First-principles data

Measurements on unstrained ZnGeAs2 (I-42d) find a highest zone-centre phonon of 276 cm⁻¹ (room-temperature micro-Raman). PBEsol gives chalcopyrite zinc germanium arsenide (+2.4% biaxial strain in the (001) plane) (remark: without LO-TO splitting) a highest phonon wavenumber at q = 0 (without LO–TO splitting) of 260 cm^-1.
PBEsol gives the cadmium tin telluride Cd$_4$SnTe$_5$ (space group R3m, no. 160) (on the lattice of Cd4ZnTe5) (remark: without LO-TO splitting) a highest phonon wavenumber at q = 0 (without LO–TO splitting) of 175 cm^-1.
PET-OMat-S (machine-learned potential) gives L10 FePt (space group P4/mmm) (+3% uniaxial strain along [100]) (remark: without LO-TO splitting) a highest phonon wavenumber at q = 0 (without LO–TO splitting) of 216 cm^-1.
HSE06 gives ordered PtSi$_{0.75}$Ge$_{0.25}$ (space group Pm, no. 6) (-3% uniaxial strain along [001]) (remark: without LO-TO splitting) a highest phonon wavenumber at q = 0 (without LO–TO splitting) of 411 cm^-1.
r²SCAN gives Sc2SiGeO7 (space group Cm) (-2.25% biaxial strain in the (001) plane) (remark: without LO-TO splitting) a highest phonon wavenumber at q = 0 (without LO–TO splitting) of 1116 cm^-1.
PET-OMAD-S+D3(BJ) (machine-learned potential) gives monoclinic GaPS2Se2 (space group C2, no. 5) (remark: doubtful: it relaxed to a cell whose proportions differ from the given one's by over 8%; without LO-TO splitting) a highest phonon wavenumber at q = 0 (without LO–TO splitting) of 525 cm^-1.
r²SCAN gives Zn5SeTe4 (space group R3m) (remark: without LO-TO splitting) a highest phonon wavenumber at q = 0 (without LO–TO splitting) of 221 cm^-1.
SevenNet-l3i5 (machine-learned potential) gives AlGa$_2$NAs$_2$ (space group Imm2, no. 44) (+1.5% uniaxial strain along [100]) (remark: without LO-TO splitting) a highest phonon wavenumber at q = 0 (without LO–TO splitting) of 441 cm^-1.
PBEsol gives BaMgPH (space group P6$_3$mc, no. 186) (-2% biaxial strain in the (0001) plane) (remark: without LO-TO splitting) a highest phonon wavenumber at q = 0 (without LO–TO splitting) of 1159 cm^-1.
MACE-MPA-0 (machine-learned potential) predicts that Mg5SSe4 (space group Immm) (remark: without LO-TO splitting) has a highest phonon wavenumber at q = 0 (without LO–TO splitting) of 319 cm^-1.
HSE06 gives the Ta-Pt compound TaPt$_5$ (space group Cmmm, no. 65) (remark: without LO-TO splitting) a highest phonon wavenumber at q = 0 (without LO–TO splitting) of 182 cm^-1.
PBEsol predicts that the zinc lead phosphide ZnPbP$_2$ (space group I-42d, no. 122) (+3% biaxial strain in the (001) plane) (remark: without LO-TO splitting) has a highest phonon wavenumber at q = 0 (without LO–TO splitting) of 318 cm^-1.
HISS predicts that LaTi$_2$Si$_2$N (space group I4/mmm, no. 139) (remark: without LO-TO splitting) has a highest phonon wavenumber at q = 0 (without LO–TO splitting) of 1009 cm^-1.
PBEsol gives the Li-Ca-Ru-Ga compound LiCaRuGa$_3$ (space group R3m, no. 160) (remark: without LO-TO splitting) a highest phonon wavenumber at q = 0 (without LO–TO splitting) of 348 cm^-1.
PBEsol predicts that the Ta-W-Ti compound TaW$_2$Ti$_2$ (space group I4/mmm, no. 139) (remark: without LO-TO splitting) has a highest phonon wavenumber at q = 0 (without LO–TO splitting) of 248 cm^-1.
PET-OMat-S (machine-learned potential) predicts that ScNb2Zn (space group P4/mmm) (remark: without LO-TO splitting) has a highest phonon wavenumber at q = 0 (without LO–TO splitting) of 242 cm^-1.
r2SCAN+D4 gives calcium peroxide (CaO$_2$) (space group C2/c, no. 15) (+1% uniaxial strain along [010]) (remark: without LO-TO splitting) a highest phonon wavenumber at q = 0 (without LO–TO splitting) of 895 cm^-1.
EAM (force field) gives gamma-CuTi-type TiAg (+1.2% shear strain between [100] and [001]) (remark: without LO-TO splitting) a highest phonon wavenumber at q = 0 (without LO–TO splitting) of 258 cm^-1.
LDA gives Hg2SeTe (space group R3m) (remark: without LO-TO splitting) a highest phonon wavenumber at q = 0 (without LO–TO splitting) of 128 cm^-1.
r²SCAN gives Ga$_2$Al$_2$N$_3$As (space group P3m1, no. 156) (+1% biaxial strain in the (0001) plane) (remark: without LO-TO splitting) a highest phonon wavenumber at q = 0 (without LO–TO splitting) of 708 cm^-1.
PBEsol+D3 predicts that Zn$_2$SCl$_2$ (space group P-3m1, no. 164) (remark: without LO-TO splitting) has a highest phonon wavenumber at q = 0 (without LO–TO splitting) of 296 cm^-1.
PET-OMAD-S (machine-learned potential) predicts that Li$_2$SrGeSe$_2$S$_2$ (space group Fmm2, no. 42) (remark: without LO-TO splitting) has a highest phonon wavenumber at q = 0 (without LO–TO splitting) of 380 cm^-1.
PET-OMAD-S (machine-learned potential) predicts that Hf2Ta3NbN6 (space group P-6m2) (remark: without LO-TO splitting) has a highest phonon wavenumber at q = 0 (without LO–TO splitting) of 646 cm^-1.
r²SCAN predicts that the Ag-Au-In compound AgAuIn$_2$ (space group P4/mmm, no. 123) (at 10 GPa) (remark: without LO-TO splitting) has a highest phonon wavenumber at q = 0 (without LO–TO splitting) of 210 cm^-1.